When Mg3Be2Se3Te2 (R3m) (at 4 GPa) is calculated with DFT-PBEsol, the average volume per atom is 18.9 Å³ per atom. We ran MACE-MPA-0 (machine-learned potential) on Pb2Cu2CoO2S2 (I4/mmm) (remark: doubtful: it relaxed to a cell whose proportions differ from the given one's by over 8%) and found that its average volume per atom is 15.9 Å³ per atom. When tetragonal Mo3Cr2 (P4/mmm, tetragonal) (under uniaxial strain of -1.2% in the [001] direction) is calculated with OFR2, the average volume per atom is 13.7 Å³ per atom. We ran GFN1-xTB (tight binding) on SnSi8C (R3m) (at 6 GPa) and found that its average volume per atom is 19.3 Å³ per atom. We ran MS2 on AlAuB4 (P6/mmm) (at 3 GPa) and found that its average volume per atom is 9.2 Å³ per atom. We ran PET-OMat-S (machine-learned potential) on trigonal RhAl5 (P-3m1, trigonal) and found that its average volume per atom is 15.8 Å³ per atom. When tetragonal Cs3TeO4F (I4/mcm, tetragonal) is calculated with SevenNet-0 (machine-learned potential), the average volume per atom is 25.4 Å³ per atom. When tetragonal CClN (I4mm, tetragonal) (at 1.5 GPa) is calculated with HSE06+D3, the average volume per atom is 20.8 Å³ per atom. Experimentally, CClN (Pmmn) at ambient pressure has a volume of 21.63 Å³/atom (diffraction). We ran PET-MAD-S 1.6+D3(BJ) (machine-learned potential) on triclinic C14H30Cl2N4O8 (P1, triclinic) (at 1 GPa) and found that its average volume per atom is 7.8 Å³ per atom. In experiments on C14H30Cl2N4O8 (P1) at ambient pressure, the volume is 8.63 Å³/atom (293 K, diffraction). When orthorhombic Y3Fe3Sn (Cmcm, orthorhombic) is calculated with MACE-MPA-0 (machine-learned potential), the average volume per atom is 20.9 Å³ per atom. We ran DFT-HSE06 on tetragonal SnNi4S4 (I-42m, tetragonal) and found that its average volume per atom is 16.3 Å³ per atom. When Fe3O4 (Cmcm) (at 5 GPa) is calculated with PET-OMat-S (machine-learned potential) (remark: not the ground state), the average volume per atom is 10.0 Å³ per atom. When Fe3O4 (Fd-3m) at ambient pressure is measured, the volume is 10.53 Å³/atom (10 K, diffraction). We ran MACE-MPA-0 (machine-learned potential) on CsRuO3 (R-3m) and found that its average volume per atom is 17.9 Å³ per atom. We ran rVV10 on FeIr6Cu (P4/mmm) (-1.2% uniaxial strain along [110]) and found that its average volume per atom is 14.3 Å³ per atom. When monoclinic MoAu4 (C2/m, monoclinic) is calculated with MACE-MPA-0 (machine-learned potential), the average volume per atom is 17.4 Å³ per atom. We ran PET-OMAD-S (machine-learned potential) on tetragonal Ni5GaP (P4/mmm, tetragonal) ((100) in-plane biaxial strain of -2%) and found that its average volume per atom is 11.0 Å³ per atom. We ran DFT-HSE06 on tetragonal BaRhIrSn2 (I-4m2, tetragonal) ((100) in-plane biaxial strain of +1.2%) and found that its average volume per atom is 24.3 Å³ per atom. We ran HISS on trigonal La6Co2Ni (P-31m, trigonal) and found that its average volume per atom is 32.7 Å³ per atom. When Sr2Ni6Sn (C2/m) (+0.5% uniaxial strain along [100]) is calculated with DFT-HSE06, the average volume per atom is 16.8 Å³ per atom. We ran MACE-MPA-0 (machine-learned potential) on tetragonal Rh5Pd2Zn (I4/mmm, tetragonal) and found that its average volume per atom is 14.4 Å³ per atom. We ran rVV10 on trigonal ordered TiS1.5Te0.5 (P3m1, trigonal) and found that its average volume per atom is 21.6 Å³ per atom. When rhombohedral Sc3In3SnSe8 (R-3m, rhombohedral) is calculated with BEEF-vdW, the average volume per atom is 28.3 Å³ per atom. We ran AM05 on trigonal ordered Hg0.375Cd0.625S0.875Se0.125 (P3m1, trigonal) and found that its average volume per atom is 25.9 Å³ per atom. When cubic Ti3InN (Pm-3m, cubic) ((111) in-plane biaxial strain of -1.2%) is calculated with DFT-r2SCAN, the average volume per atom is 14.6 Å³ per atom.